We ran HSE12 on hexagonal B6HfTi2 (space group P6/mmm) and found that its volume per atom is 8.9 Å³ per atom.

In experiments on unstrained KS2Y (R-3m), the volume is 25.54 Å³/atom (293 K, diffraction). When rhombohedral KS2Y (space group R-3m) ((11-20) in-plane biaxial strain of +1%) is calculated with r2SCAN+D3(BJ)-ATM, the volume per atom is 25.9 Å³ per atom.

We ran PET-MAD-S 1.6 (machine-learned potential) on stannite CdCu2SiTe4 (under uniaxial strain of -3% in the [100] direction) and found that its volume per atom is 27.9 Å³ per atom.

We ran DFT-PBEsol on rhombohedral AsGa4InP4 (space group R3m) and found that its volume per atom is 21.6 Å³ per atom.

Experiment gives LiAlSi (F-43m) a volume of 17.38 Å³/atom (diffraction). We ran DFT-PBEsol on LiAlSi (space group F-43m) and found that its volume per atom is 17.1 Å³ per atom.

When trigonal Al2AsBP2 (space group P3m1) ((0001) in-plane biaxial strain of +1%) is calculated with DFT (r2SCAN), the volume per atom is 18.6 Å³ per atom.

When cubic Cu2LaMg (space group Fm-3m) is calculated with r2SCAN+SOC, the volume per atom is 20.3 Å³ per atom.

In the lab, unstrained TeO2 (P212121) shows a volume of 15.23 Å³/atom (diffraction). When gamma-TeO2 (space group P212121) (-1.2% uniaxial strain along [100]) is calculated with DFT (r2SCAN), the volume per atom is 15.7 Å³ per atom.